We ran GGA-PBEsol on TaSi$_4$C$_5$ [Imm2, #44] and found that its V/N is 11 A^3/atom.

In experiments on unstrained TiO2 (I41/amd), the volume is 11.36 Å³/atom (diffraction). When anatase (titanium dioxide) (+2% biaxial strain in the (001) plane) is calculated with GGA-PBEsol, the V/N is 11 A^3/atom.

We ran SevenNet-0 (machine-learned potential) on MgBi2TiO6 [R-3] (+0.5% biaxial strain in the (0001) plane) and found that its V/N is 13 A^3/atom.

We ran RPBE on ordered Sn$_{0.5}$Si$_{0.5}$O$_2$ [P-3m1, #164] and found that its V/N is 23 A^3/atom.

We ran CHGNet 0.3.0 (machine-learned potential) on TiLaRbO$_4$ [I4mm, #107] and found that its V/N is 17 A^3/atom.

We ran RPBE+D3 on ordered Cd$_{0.5}$Zn$_{0.5}$GeO$_3$ [R3, #146] and found that its V/N is 11 A^3/atom.

When PrCu3C2 [P6/mmm] is calculated with PET-OMat-S (machine-learned potential), the V/N is 12 A^3/atom.

When Co2Cu2AlGaAs2 [Pm] (+2.4% biaxial strain in the (100) plane) is calculated with PET-OMat-S (machine-learned potential), the V/N is 14 A^3/atom.

We ran GGA-PBE on hexagonal α-aluminum sulfide (+1% biaxial strain in the (0001) plane) and found that its V/N is 22 A^3/atom.

When CaSrO4 [I422] is calculated with CHGNet 0.3.0 (machine-learned potential), the V/N is 13 A^3/atom.

We ran SevenNet-l3i5 (machine-learned potential) on NiPdSi [P3m1, #156] and found that its V/N is 13 A^3/atom.

We ran SevenNet-l3i5 (machine-learned potential) on Zr$_3$N$_4$ (zirconium(IV) nitride) [I-43d, #220] and found that its V/N is 16 A^3/atom.